Sr2V2O4(SeO3)3 (P21/c): theory against experiment

Volume: lab: 15.11 Å³/atom (296 K, diffraction) | calculated: r²SCAN 15.1 Å³/atom
Band gap: lab: 2.96 eV (powder, UV-vis diffuse reflectance) | calculated: r²SCAN 2.77 eV; HSE06 3.99 eV